Calculated properties

monoclinic VW2ZrSi4 in Pm / SevenNet-l3i5 (machine-learned potential) / bulk modulus: 194 GPa
Ga2Te3, sheet, on the lattice of In2Te3 / optB88-vdW / calculated band gap: 0.00 eV
rock-salt ZrN, +2.25% uniaxial strain along [001] / PET-OMAD-S (machine-learned potential) / lowest optical phonon at the zone centre (negative if imaginary): 441.1 cm⁻¹
monoclinic Sn2Ge2SSe3 in Pm, -3% biaxial strain in the (001) plane / PBEsol0 / calculated smallest direct gap: 1.633 eV
cubic Sn3SiC4 in P-43m / HSE06@PBE / calculated smallest direct gap: 2.459 eV
hexagonal WS2, +3% biaxial strain in the (0001) plane, other dimensions held / optB88-vdW / mean electron mass: 0.45 m_e
NaCd in Pmmn, +2.4% uniaxial strain along [100], other dimensions held / DFT (PBEsol) / density of states within about 0.2 eV of the Fermi level: 0.401 states/eV per atom / energy relative to the unstrained cell: 1.421 meV/atom / uniaxial stress, positive in tension: 0.986 GPa
WCu2S4, 2D form, +4% uniaxial strain in its plane, at right angles to a shortest lattice vector / PET-OMat-S (machine-learned potential) / energy relative to the unstrained cell: 10.47 meV/atom / uniaxial stress, positive in tension: 1.889 N/m
monoclinic Bi3LaO8 in Cm, +1.5% biaxial strain in the (100) plane / r2SCAN meta-GGA / calculated smallest direct gap: 1.492 eV
trigonal Ti2ZrN3 in P-3m1 / PET-OMat-S (machine-learned potential) / lowest optical phonon at the zone centre (negative if imaginary): 144.8 cm⁻¹
SiC in P63/mmc / r2SCAN meta-GGA (remark: doubtful: it includes the strain energy of another functional's geometry) / energy relative to the P3m1 structure: 862.3 meV/atom
rhombohedral In2Sc5YN8 in R3m, +1.5% uniaxial strain along [11-20] / r2SCAN meta-GGA / lattice constant c: 62.96 Å / density: 5.579 g/cm³ / mean distance to the nearest neighbour: 2.268 Å / shortest distance from Y to its first shell of neighbours: 2.347 Å / longest distance from Y to its first shell of neighbours: 2.384 Å / mean transverse strain: -0.312 %
rock-salt VC in Fm-3m / DFT (PBEsol) (remark: without LO-TO splitting) / top optical phonon: 575 cm-1
hcp Au, +0.5% biaxial strain in the (11-20) plane / optB88-vdW / energy relative to the unstrained cell: 0.018 meV/atom / mean in-plane stress, positive in tension: 0.148 GPa
In4Se3S, 2D form, +1.6% biaxial strain in its plane / PET-OMat-S+D3(BJ) (machine-learned potential) / energy relative to the unstrained cell: 3.660 meV/atom / mean in-plane stress, positive in tension: 1.025 N/m
tetragonal BaTiO3 in P4mm / DFT (PBEsol) (remark: doubtful) / volume: 12.8 Å³/atom; vs lab value: volume 12.86 Å³/atom (diffraction)